Simulation summary

ZrAuCu4 (F-43m)
functional: OFR2
electronic density of states near the Fermi level (within about 0.2 eV): 0.550 states/eV per atom

tetragonal Sc₂ZnAl (P4/mmm), biaxially strained by +3% in the (110) plane
functional: DFT-LDA
electronic density of states near the Fermi level (within about 0.2 eV): 0.702 states/eV per atom
average Fermi velocity: 3.280 10⁵ m/s

tetragonal LaAuGa₆ (P4/mmm), biaxially strained by -2% in the (100) plane
functional: DFT (PBEsol)
electronic density of states near the Fermi level (within about 0.2 eV): 0.255 states/eV per atom
average in-plane stress (σ_xx + σ_yy)/2 (tensile > 0): -3.025 GPa

rhombohedral AuAg (R-3m)
functional: LDA (VWN)
electronic density of states near the Fermi level (within about 0.2 eV): 0.278 states/eV per atom
average Fermi velocity: 13.31 10⁵ m/s
direction-averaged Drude plasma frequency: 8.661 eV
in-plane Drude plasma frequency: 8.841 eV
Drude ħω_p (c-axis component): 8.289 eV
⟨ρλ⟩ (orientational average): 8.801 10⁻¹⁶ Ω m²
experiment: Au0.5Ag0.5 (alloy, Fm-3m): plasma energy 9.02 eV (film, Drude term of a Drude plus two-critical-point model)

orthorhombic Y₂Pd₄SnSi₃ (Amm2)
functional: MS-B86bl
electronic density of states near the Fermi level (within about 0.2 eV): 0.427 states/eV per atom

cubic HfRuFeAl (F-43m)
functional: DFT-LDA
electronic density of states near the Fermi level (within about 0.2 eV): 1.048 states/eV per atom
average Fermi velocity: 2.462 10⁵ m/s
near-E_F spin polarization: -49.52 %
max. atomic spin moment m_s: 0.626 μ_B

MnP-type nickel monosilicide (Pnma), [010] axis strained uniaxially by +1.5%
functional: SOGGA
electronic density of states near the Fermi level (within about 0.2 eV): 0.242 states/eV per atom
energy relative to the unstrained structure: 0.970 meV atom⁻¹
uniaxial stress σ (positive in tension): 1.806 GPa

cubic Sc₄Sb₃Se (Pm-3m)
functional: BEEF-vdW
electronic density of states near the Fermi level (within about 0.2 eV): 0.336 states/eV per atom
Voigt–Reuss–Hill shear modulus: 38.70 GPa
Young's modulus (Voigt–Reuss–Hill average): 96.80 GPa
stiffness matrix element C11: 151.0 GPa
stiffness matrix element C12: 21.56 GPa
stiffness matrix element C44: 27.05 GPa

rhombohedral Al₂In₃P₄Sb (R3m)
functional: vdW-DF-cx
electronic density of states near the Fermi level (within about 0.2 eV): 0.081 states/eV per atom

tetragonal HfTa₂N (P4/nmm), at 4 GPa
functional: DFT-LDA
electronic density of states near the Fermi level (within about 0.2 eV): 0.658 states/eV per atom

ZrTiTe6 (Pm)
functional: rVV10
electronic density of states near the Fermi level (within about 0.2 eV): 0.330 states/eV per atom

IrCoGeSi (Pmn21)
functional: DFT (PBEsol)
electronic density of states near the Fermi level (within about 0.2 eV): 0.539 states/eV per atom

tetragonal NiFe₂ZnN (P4/mmm)
functional: SCAN
electronic density of states near the Fermi level (within about 0.2 eV): 0.475 states/eV per atom
near-E_F spin polarization: -61.34 %
max. atomic spin moment m_s: 2.574 μ_B

tetragonal NaRbAu₂ (P4/mmm)
functional: DFT (PBEsol)
electronic density of states near the Fermi level (within about 0.2 eV): 0.133 states/eV per atom
Voigt–Reuss–Hill shear modulus: 10.34 GPa
Young's modulus (Voigt–Reuss–Hill average): 26.93 GPa
stiffness matrix element C11: 25.74 GPa
stiffness matrix element C12: 20.61 GPa
stiffness matrix element C13: 16.02 GPa

hexagonal Ti₃Pt₂CoAl₃ (P-62m)
functional: DFT (PBEsol)
electronic density of states near the Fermi level (within about 0.2 eV): 0.611 states/eV per atom

orthorhombic ScLiGaAl (Pmmm)
functional: AM05
electronic density of states near the Fermi level (within about 0.2 eV): 0.495 states/eV per atom
average Fermi velocity: 4.972 10⁵ m/s

orthorhombic MnAu₅ (Cmmm)
functional: HSE03
electronic density of states near the Fermi level (within about 0.2 eV): 0.286 states/eV per atom
near-E_F spin polarization: -14.41 %
max. atomic spin moment m_s: 4.608 μ_B

cubic BaSr (Pm-3m)
functional: HSE06 hybrid DFT
electronic density of states near the Fermi level (within about 0.2 eV): 1.225 states/eV per atom
average Fermi velocity: 2.813 10⁵ m/s

cubic Pt₃Rh (Pm-3m), lattice fixed to that of Mn₃Rh
functional: r2SCAN meta-GGA
electronic density of states near the Fermi level (within about 0.2 eV): 1.120 states/eV per atom
average Fermi velocity: 5.412 10⁵ m/s

cubic Y₃PbC (Pm-3m)
functional: DFT-LDA
electronic density of states near the Fermi level (within about 0.2 eV): 0.429 states/eV per atom

orthorhombic Nb₅Pd (Cmmm)
functional: r²SCAN+D3(BJ)
electronic density of states near the Fermi level (within about 0.2 eV): 0.803 states/eV per atom

Ta2AuGa (Cmm2)
functional: rSCAN
electronic density of states near the Fermi level (within about 0.2 eV): 0.454 states/eV per atom
average Fermi velocity: 4.527 10⁵ m/s

LaPdGe (I41md)
functional: HSE06 hybrid DFT
electronic density of states near the Fermi level (within about 0.2 eV): 0.464 states/eV per atom

orthorhombic TaTiSi (Fmmm)
functional: HSE06 hybrid DFT
electronic density of states near the Fermi level (within about 0.2 eV): 0.496 states/eV per atom

hexagonal Ta₃IrGa₅ (P-62m)
functional: r2SCAN meta-GGA
electronic density of states near the Fermi level (within about 0.2 eV): 0.622 states/eV per atom

tetragonal BaAl₃Si (I4mm), lattice fixed to that of BaGa₃Si
functional: rev-vdW-DF2
electronic density of states near the Fermi level (within about 0.2 eV): 0.260 states/eV per atom

tetragonal Mg₂Ni (I4/mcm)
functional: BEEF-vdW
remark: doubtful
electronic density of states near the Fermi level (within about 0.2 eV): 0.348 states/eV per atom

monoclinic HfTeSe (C2/m), at 2 GPa
functional: DFT-LDA
electronic density of states near the Fermi level (within about 0.2 eV): 0.189 states/eV per atom

tetragonal Ti₂Ru₄IrAl₃ (P4mm)
functional: r²SCAN+rVV10
electronic density of states near the Fermi level (within about 0.2 eV): 0.436 states/eV per atom

tetragonal Ta₂WNi (P4/mmm)
functional: DFT-LDA
electronic density of states near the Fermi level (within about 0.2 eV): 0.918 states/eV per atom
average Fermi velocity: 3.334 10⁵ m/s

hexagonal Zr₄C₂SbS (P-6m2)
functional: HSE06 hybrid DFT
electronic density of states near the Fermi level (within about 0.2 eV): 0.292 states/eV per atom

Ti5VC3 (P31m)
functional: DFT (PBEsol)
electronic density of states near the Fermi level (within about 0.2 eV): 1.013 states/eV per atom